At the r²SCAN+rVV10 level, Nb2SiO7 (No. 4) shows a calculated smallest valence-to-conduction band separation at the same k-point of 3.32 eV.

When NiWO4 (P2/c) is measured, the ordered moment is 2.25 μB (for Ni, by neutron diffraction, on a single crystal). According to r²SCAN+U, nickel tungstate (No. 149) (remark: the magnetic order is undecided) has a maximum local moment m_max of 1.69 μB, a saturation magnetization of 0.12 T and a FM stabilisation energy against the most favourable competing order of -7.1 meV per magnetic atom.

At the DFT (PBEsol) level, GaFeHfH (No. 129) shows a maximum local moment m_max of 2.00 μB, a saturation magnetization of 0.50 T, a magnitude of the spin polarization at the Fermi level of 17 % and a FM stabilisation energy against the most favourable competing order of 8 meV per magnetic atom.

According to r²SCAN+U, Mo3ScO6 (No. 206) has a total magnetic moment per atom of 0.00 μB per atom.

At the PBEsol+DMFT at 600 K with a fixed double counting, paramagnetic level, Co3In4Ga3 (Im-3m) (double counting: fixed, bands: pbesol, kelvin: 600) shows a band gap of the paramagnetic state from DMFT of 0.0 eV, a ratio of the DMFT effective mass to the band mass of 1.59, a DMFT electronic specific heat coefficient per formula unit of 31.5 mJ/(mol K²), a largest long-lived local moment along one axis in paramagnetic DMFT of 0.44 μB and a largest equal-time local moment ⟨m_z²⟩^(1/2) from dynamical mean-field theory (DMFT) of 1.45 μB.

According to DFT (r2SCAN), Pd9Ni2MgTe2 (No. 123) (remark: the magnetic order is undecided) has a total magnetic moment per atom of 0.16 μB per atom.

According to DFT (r2SCAN), Ni3MgLi14N6 (No. 157) (remark: the magnetic order is undecided) has a maximum local moment m_max of 0.54 μB, a saturation magnetization of 0.09 T, a magnitude of the spin polarization at the Fermi level of 92 % and a FM stabilisation energy against the most favourable competing order of 1 meV per magnetic atom.

At the r²SCAN+rVV10 level, Mg3SiPN5 (No. 1) shows a density ρ of 3.15 g/cm3, an E_hull (compound itself excluded from the hull) of 25 meV/atom and an E_coh of 5.03 eV/atom.

According to r²SCAN+rVV10, NaIn4SnSb3 (P-43m) has an enthalpy of formation of -0.20 eV/atom.

At the DFT (r2SCAN) level, cation-ordered rock salt lithium orthoniobate shows a total magnetic moment per atom of 0.00 μB per atom.

At the DFT (r2SCAN) level, NbCu2O4F (No. 14) shows a maximum local moment m_max of 0.62 μB, a saturation magnetization of 0.00 T and a FM stabilisation energy against the most favourable competing order of -27 meV per magnetic atom.

At the DFT (r2SCAN) level, VCoB4 (R3m) shows a mean atomic volume of 7.9 A^3/atom.

According to DFT (r2SCAN), W2Mo2CH2 (No. 55) has a mean atomic volume of 10.3 A^3/atom.

According to DFT (r2SCAN), the (001) face of TiAl2Sr2O7 (No. 113) has a surface energy of 1.18 J/m2.

According to r²SCAN+rVV10, TiHfSe3 (No. 163) has a mean atomic volume of 21.5 A^3/atom.

According to DFT (r2SCAN), Cu5Nd4O11 (No. 12) has a density ρ of 7.02 g/cm3 and an E_hull (compound itself excluded from the hull) of 37 meV/atom.